Compound  Space group  System  observed  Functional  Remark  Result
Fe7Co  Im-3m  +1% biaxial strain in the (001) plane  -  r2SCAN  -  crystallographic density Dx 8.036 g/cm3; mean distance to the closest neighbouring atom 2.472 Å; minimum first-shell distance around Fe 2.472 Å; maximum first-shell bond length around iron 2.472 Å; lattice strain perpendicular to the (001) planes -1.448 %
La5AlO9  R3  -  -  PBE  -  conduction-band effective mass 3.48 m₀
GaAl3As4  Amm2  +3% uniaxial strain along [100]  -  r2SCAN+D3(BJ)-ATM  -  lowest zone-centre optic mode frequency (negative when imaginary) 70.66 cm-1
Ru3RhCo2Al6  Cmmm  (001) biaxial strain, ε = +1.6%  -  PBEsol  -  electronic density of states near the Fermi level (within about 0.4 eV) 0.647 states/eV per atom; energy difference ΔE with respect to the unstrained lattice 7.481 meV atom⁻¹; half-trace of the in-plane stress tensor (compression negative) 5.819 GPa
CuPt-ordered Ga2PAs  -  +2% strain along the [11-20] axis, no transverse cell relaxation  -  GFN1-xTB (tight binding)  -  energy difference ΔE with respect to the unstrained lattice 3.170 meV atom⁻¹; σ (uniaxial, tension positive) 2.142 GPa
WSe2  -  sheet  -  HSEsol  -  EA 3.53 eV
In4B4As3Sb5  Pmm2  -  -  PBE+D3  -  cell volume per atom 24.1 A^3/atom
Hf2As2S  P-3m1  -  -  PBEsol  -  cell volume per atom 21.3 A^3/atom
HfPtGe  F-43m  at the lattice parameters of TiPtGe  -  LDA  without LO-TO splitting  maximum zone-center phonon frequency (no LO-TO splitting) 224 cm-1
zircon (ZrSiO4)  -  -4.5% strain along the [110] axis, no transverse cell relaxation  unstrained ZrSiO4 (zircon, I41/amd): electronic permittivity = 3.84 (at optical frequencies, approximate), refractive index = 1.96 (at 589 nm, average over directions)  PBE  -  lowest zone-centre optic mode frequency (negative when imaginary) 95.26 cm-1; average high-frequency dielectric constant 4.144; n∞ (orientational average) 2.036
IrCo3  Cmmm  (001) biaxial strain, ε = +3%  -  PBEsol  -  net magnetization 1.30 μB per atom
B2 WMo  Pm-3m  -  -  SevenNet-0 (machine-learned potential)  without LO-TO splitting  maximum zone-center phonon frequency (no LO-TO splitting) 103 cm-1
KLiTa2O6  R32  -  -  AM05  -  conduction-band effective mass 0.47 m₀
HgMnSSe  Cm  (001) biaxial strain, ε = +1.5%  -  PBEsol  -  cell volume per atom 24.7 A^3/atom
ZrSSe  -  free-standing 2D crystal  -  r2SCAN  -  average two-dimensional elastic modulus E2D 74.07 N/m
BeCd3S2Se2  P3m1  (11-20) biaxial strain, ε = +1%  -  PBEsol  -  cell volume per atom 23.8 A^3/atom
TaHfSi2  Pmmn  -  -  PET-OMAD-S (machine-learned potential)  -  cell volume per atom 16.4 A^3/atom
GeSi2  I-4m2  +2% uniaxial strain along [001], other dimensions held  -  Tersoff (force field)  -  lowest zone-centre optic mode frequency (negative when imaginary) 150.2 cm-1
TiW2  Fmmm  -  -  PW91  -  electronic density of states near the Fermi level (within about 0.2 eV) 0.982 states/eV per atom; average electron speed at the Fermi level 4.674 10⁵ m/s
CdCu3O4  Pm  (001) biaxial strain, ε = +3.6%  -  PBEsol  -  lattice parameter a 5.365 Å; lattice parameter b 3.425 Å; lattice constant c 5.269 Å; crystallographic density Dx 6.360 g/cm3; mean distance to the closest neighbouring atom 1.955 Å; minimum first-shell distance around O 1.885 Å
rock-salt HfC  Fm-3m  -3% uniaxial strain along [001], other dimensions held  -  PBEsol  -  electronic density of states near the Fermi level (within about 0.2 eV) 0.139 states/eV per atom; energy difference ΔE with respect to the unstrained lattice 20.42 meV atom⁻¹; σ (uniaxial, tension positive) -18.89 GPa
mercuric bromide (HgBr2)  -  free-standing 2D crystal  -  PBE  -  mh* (harmonic average over directions) 1.234 m₀
In2GaPAs2  Cm  (001) biaxial strain, ε = +2%  -  PBEsol  -  cell volume per atom 25.9 A^3/atom
WSnS3Se  P3m1  -  -  PBE+D3(BJ)  doubtful: the cell is unstable against strain in DFT  stiffness matrix element C11 180.7 GPa; stiffness matrix element C12 51.83 GPa; stiffness matrix element C13 9.48 GPa; stiffness matrix element C33 52.25 GPa; stiffness matrix element C44 -11.06 GPa
aluminum nitride (AlN)  F-43m  -  AlN (P63mc): shear modulus = 130 GPa (polycrystal, ultrasonic); AlN (hexagonal, P63mc): Young's modulus = 308 GPa (ceramic)  MACE-MPA-0 (machine-learned potential)  -  shear modulus (VRH average) 116.0 GPa; E_Hill 293.1 GPa; stiffness matrix element C11 298.6 GPa; stiffness matrix element C12 160.4 GPa; stiffness matrix element C44 164.2 GPa
Nb2CuAl  Pmmm  +1% biaxial strain parallel to (001), zero out-of-plane strain  -  LDA  -  theoretical bandgap energy 0.00 eV
Sn5Si3  P-43m  -  -  MACE-MPA-0 (machine-learned potential)  -  heat of formation 0.14 eV/atom
WMo3S2Te6  Imm2  -2.25% strain along the [100] axis, no transverse cell relaxation  -  rev-vdW-DF2  -  mean distance to the closest neighbouring atom 2.616 Å; minimum first-shell distance around S 2.429 Å; maximum first-shell bond length around sulfur 2.440 Å
In3GaSe2S2  P3m1  -  -  r2SCANh  -  theoretical lowest direct bandgap 1.608 eV
TiSn2S6  -  sheet  -  PBE  -  VBM depth below vacuum 6.44 eV
AuCu3-type ScIn3  -  uniaxial strain ε = -3.6% along [111]  -  PET-OMat-S (machine-learned potential)  -  lowest zone-centre optic mode frequency (negative when imaginary) 83.71 cm-1
HfNb5N6  P-31m  -  -  MACE-MPA-0 (machine-learned potential)  -  lowest zone-centre optic mode frequency (negative when imaginary) 121.0 cm-1